Calculated properties

| compound | symmetry | case | theory | remark | result | experiment |
|---|---|---|---|---|---|---|
| Mo5V2 | C2/m | - | r2SCAN+rVV10 | - | enthalpy of formation -0.12 eV/atom | - |
| W3MoSe4Te4 | Cm | - | rev-vdW-DF2 | doubtful | hole effective mass mh* harmonically averaged over directions 1.310 m₀ | - |
| C6H16CoN10O8 | P-1 | - | HSE06+D3 | - | net magnetization 0.07 μ_B/atom | - |
| Sn2Co4Ru3 | P-3m1 | - | PET-OMat-S (machine-learned potential) | not the ground state | enthalpy of formation 0.23 eV/atom | - |
| γ-ZrH | P42/mmc | +0.8% biaxial strain in the (001) plane | GGA-PBEsol | - | V/N 12.8 Å3/atom | unstrained ZrH (P42/mmc): volume 13.01 Å³/atom (diffraction) |
| Zn3Mn2MgS2Se4 | Cm | - | PET-OMat-S+D3(BJ) (machine-learned potential) | - | G_VRH 18.88 GPa; Young's modulus (Voigt–Reuss–Hill average) 51.22 GPa; Voigt-Reuss-Hill Poisson ratio ν_VRH 0.357; longitudinal sound velocity vl (polycrystalline) 4.409 km s⁻¹; aggregate shear-wave velocity VS 2.081 km s⁻¹; Debye temperature ΘD from the average sound velocity 246.8 K | - |
| CaBeO2 | I-42d | - | GGA-PBEsol | - | theoretical direct band gap 4.878 eV | - |
| AlOsO4 | P2_1/c | - | r²SCAN | doubtful | average nearest-neighbor distance at the 6-coordinate Os site 1.952 Å | - |
| C6Br6 | P2_1/c | +1.5% equibiaxial strain in (100) | N12 | doubtful | hole effective mass mh* harmonically averaged over directions 2.563 m₀ | - |
| Sn2Zn2La3 | Immm | - | GGA-PBEsol | - | theoretical bandgap energy 0.00 eV | - |
| In2BAl5N8 | Cm | - | GGA-PBEsol | - | V/N 11.0 Å3/atom | - |
| chalcopyrite CdGeP2 | I-42d | +1.6% biaxial strain in the (110) plane | PET-OMAD-S (machine-learned potential) | - | strain-induced change in total energy 4.712 meV/atom; mean in-plane normal stress in the tension-positive convention 2.094 GPa | - |
| O | P4_2/mnm | - | r2SCAN+D3(BJ) | doubtful | V/N 16.7 Å3/atom | - |
| Pd2ZrPb3 | Fmm2 | - | r²SCAN | without LO-TO splitting | highest phonon wavenumber at q = 0 (without LO–TO splitting) 154 cm^-1 | - |
| Ga2CuIr2CrMn2 | P-4m2 | - | v2-sregTM | doubtful | average DOS within approximately ±0.2 eV of the Fermi level 0.533 states/eV per atom; degree of spin polarisation around EF 36.01 %; maximum atom-resolved spin moment 3.236 Bohr magnetons | - |
| TiPt2Ni | I4/mmm | - | PET-OMat-S (machine-learned potential) | - | enthalpy of formation -0.77 eV/atom | - |
| Cu2TeBr6 | R-3 | - | MACE-MPA-0+D3(BJ) (machine-learned potential) | - | V/N 28.1 Å3/atom | - |
| Co2Cu3Ti5 | P3m1 | - | HSE | - | average DOS within approximately ±0.2 eV of the Fermi level 0.444 states/eV per atom; degree of spin polarisation around EF 1.23 %; maximum atom-resolved spin moment 2.079 Bohr magnetons | - |
| triclinic WCuO4 | - | - | r²SCAN | - | a-axis length 4.703 Å; unit cell dimension b 4.890 Å; c-axis lattice parameter 5.862 Å; density 7.741 g/cm^3; average nearest-neighbor distance 1.859 Å | a = 4.709, b = 5.845, c = 4.884 Å (triclinic cuproscheelite, powder x-ray diffraction, on the paper's own axes), density 7.5 g/cm³ (298 K) |
| HfLa3N2 | I4/mmm | - | GGA-PBEsol | - | enthalpy of formation -1.00 eV/atom | - |
| Ti5Pt3Ni2Ge5 | C2 | at 15 GPa | HSE | - | V/N 15.1 Å3/atom | - |
| gamma-Li3PO4 | - | +1% equibiaxial strain in (010) | PET-OMAD-S (machine-learned potential) | - | V/N 10.0 Å3/atom | unstrained Li3PO4 (Pnma): volume 9.85 Å³/atom (diffraction) |
| B2PSb | I-42d | at the lattice parameters of B2PAs | GLLB-SC | - | theoretical bandgap energy 1.33 eV | - |
| Rh3Cr2 | I4/mmm | - | PBEsol+DMFT | - | largest local d moment surviving at long times in the paramagnet 0.658 Bohr magnetons; maximum instantaneous local moment of a d shell 2.214 Bohr magnetons; QP mass enhancement 1.494 | - |